Calculated properties

Compound & Symmetry & System & Theory & Calculated E$_{gap}$ [eV] & expt. \\
\hline
ScBiO$_4$ & No. 13 & - & HISS & 3.59 & - \\
Ti$_2$SnO$_6$ & No. 162 & - & PBEsol & 1.90 & - \\
monoclinic Cd2MgSTeSe & C2/c & - & r2SCAN & 0.40 & - \\
(11$\bar{2}$0)-oriented PbSnSe$_2$ surface & No. 166 & 10.6 Å thick film & optB88-vdW & 0.00 & - \\
(001)-oriented Ti$_2$Rh surface & No. 139 & 14.5 Å thick film & HSEsol & 0.00 & bulk Ti2Rh (phase not stated): band gap = 0 eV (a metal, no gap) \\
WPtAu & P4/nmm & - & HSE06 & 0.00 & - \\
La$_3$PdGe$_3$ & No. 44 & - & BEEF-vdW & 0.00 & - \\
(110)-oriented Pb$_4$SnS$_5$ surface & No. 87 & 19.7 Å thick film & EV93 & 0.85 & bulk Pb0.8Sn0.2S (alloy, Pnma): band gap = 1.22 eV (295 K, diffuse reflectance) \\
Sr2Mn2SnO8 & C2/m & - & HISS & 3.96 & - \\
(010)-oriented Cd$_5$SSe$_2$Te$_2$ surface & No. 8 & 8.8 Å thick film & HSE06 & 2.20 & - \\
CsAu2P & Cmcm & (110) surface, 8.7 Å film & BLYP & 0.75 & - \\
MnPt$_4$Zn$_3$ & No. 47 & - & HSE06 & 0.00 & - \\
CoPd$_2$Ni$_4$ & No. 160 & - & PBEsol+DMFT & 0.00 & - \\
(110)-oriented MoRu$_2$ surface & No. 12 & 10.5 Å thick film & r2SCAN+SOC & 0.00 & - \\
InSb$_5$Se$_4$Te$_5$ & No. 8 & free-standing 2D crystal, 2-layer & sX-LDA & 0.56 & - \\
(10$\bar{1}$0)-oriented Cu$_2$Al surface & No. 164 & 10.7 Å thick film & HSE06 & 0.00 & - \\
Ru$_3$Co$_2$Ni$_2$ & No. 8 & - & PBEsol & 0.00 & - \\
(110)-oriented Ir$_2$Ni surface & No. 71 & 13.0 Å thick film & HISS & 0.00 & - \\
(001)-oriented La$_8$Al$_2$Ge surface & No. 12 & 6.7 Å thick film & LDA & 0.00 & - \\
Mg$_3$Ir$_2$PdIn$_3$ & - & thin (10$\bar{1}$0)-oriented layer, with a thickness of about 13 Å, orientation given in the ordered crystal's own axes & SOGGA & 0.00 & - \\
HfSn2S6 & P-31m & - & r2SCAN+D3(BJ) & 0.97 & - \\
GaAlPSb & No. 10 & - & LDA & 0.00 & - \\
(11$\bar{2}$0)-oriented SrAgCu surface & No. 187 & 8.9 Å thick film & HSE06 & 0.00 & - \\
imiterite (Ag$_2$HgS$_2$) & No. 14 & (010)-oriented surface, 15.7 Å thick film & HSE12s & 1.66 & - \\
Ta3WMo2 & - & (100) film, about 9 Å thick (on the ordered crystal's own axes), with Ru for the outermost Mo & HSE06 & 0.00 & - \\
CuIn6Bi & P4/mmm & - & HSE06 & 0.00 & - \\
double perovskite LiLa$_2$NbO$_6$ & - & - & HISS & 5.91 & - \\
(10$\bar{1}$0)-oriented Ti$_3$Ni$_3$Ge$_2$Si surface & No. 189 & 21.3 Å thick film & BEEF-vdW & 0.00 & - \\
Cu$_8$Sb & - & thin (110)-oriented layer, roughly 11 Å in thickness, outermost Cu sites occupied by Ag & HSE06 & 0.00 & - \\
(11$\bar{2}$0)-oriented RuNi$_2$Cu surface & No. 160 & 7.7 Å thick film & HSE06 & 0.00 & - \\
Hf$_2$MnCo$_3$ & No. 166 & - & r2SCAN & 0.00 & - \\
LaBiTe & No. 62 & - & HSE06 & 0.49 & - \\